Computed values

crystal & symmetry & system & method & remark & computed bandgap energy [eV] & observed \\
\hline
inverse spinel NiFe2O4 & Imma & - & HSEsol & - & 2.44 & - \\
half-Heusler SnPdHf & - & - & BLYP & - & 0.40 & - \\
CsTmZnTe3 & Cmcm & - & AM05 & 4f levels left out & 1.31 & - \\
WAg$_2$O$_4$ & Pnn2 & - & DFT (r2SCAN) & - & 2.01 & optical gap = 3.22 eV (at an unstated temperature, on a commercial sample) \\
CdEuGeSe$_4$ & Ama2 & r2SCAN+rVV10 optimized structure & B3LYP & - & 1.71 & band gap = 2.25 eV (orthorhombic) \\
EuF3 & Pnma & - & LAK & - & 1.07 & - \\
rock-salt BaO & Fm-3m & on the r2SCAN structure & QSGW with the vertex & - & 4.71 & band gap = 4.2 eV (single crystal) \\
CdTmCsTe$_3$ & Cmcm & - & B3LYP & 4f levels left out & 2.74 & band gap = 2.01 eV (orthorhombic) \\
HoNiSb & F-43m & on the r2SCAN structure & DD-RSH-CAM & 4f levels left out & 0.18 & band gap = 0.15 eV (thermal activation gap) \\
chalcopyrite InLiTe$_2$ & - & r2SCAN+rVV10 optimized structure & B3LYP & - & 2.61 & band gap = 1.5 eV (tetragonal, direct) \\
Pb2Nb2O3(SeO3)4 & C2/c & on the r2SCAN structure & PBEsol-1/2 & - & 3.63 & Pb2Nb2O3(SeO3)4 (monoclinic): band gap = 3.15 eV \\
SnGa$_4$S$_7$ & Pc & - & vdW-DF2 & - & 1.87 & band gap = 3.1 eV (monoclinic) \\
AlH$_3$ & R$\bar{3}$c & - & r2SCAN0 & - & 4.81 & optical gap = 3.72 eV (powder, UV-vis diffuse reflectance absorption edge) \\
kamiokite (Mo$_3$Fe$_2$O$_8$) & - & - & r2SCAN+rVV10 & - & 0.10 & band gap = 1.08 eV (300 K, ellipsometry) \\
rhombohedral perovskite CsGeBr$_3$ & - & - & hybrid DFT (HSE06) & - & 2.23 & - \\
rhombohedral BiI$_3$ & R$\bar{3}$ & - & revPBE+D3 & - & 2.38 & band gap = 1.7 eV (direct) \\
UO2 & Fm-3m & on the r2SCAN+U structure & PBE0 & - & 3.28 & band gap = 2.1 eV \\
Pb3O4 & P42/mbc & - & r2SCANh & - & 2.16 & band gap = 2.14 eV (red lead) \\
Fe2GeO4 & Fd-3m & on the r2SCAN+U structure & PBEsol with its own U and V & - & 2.29 & optical gap = 2.3 eV (spinel, single crystal, approximate, optical absorption edge) \\
β-MoMgO$_4$ & C2/m & - & DFT (LDA) & - & 3.67 & band gap = 4.97 eV (single crystal, optical absorption edge) \\
akimotoite (MgSiO$_3$) & - & - & r2SCANh & - & 8.16 & MgSiO3 (enstatite, Pbca): band gap = 8.8 eV (300 K, normal-incidence specular reflectance) \\
orthorhombic HfSrO$_3$ & Pnma & - & DFT (r2SCAN) & - & 4.79 & HfSrO3 (Pnma): band gap = 6.1 eV (film, spectroscopic ellipsometry) \\
BaMgF4 & Cmc21 & - & revPBE & - & 6.83 & optical gap = 9.5 eV (absorption onset from transmission and excitation spectra) \\
MgO & Fm$\bar{3}$m & - & PBE0 & - & 7.30 & band gap = 7.83 eV \\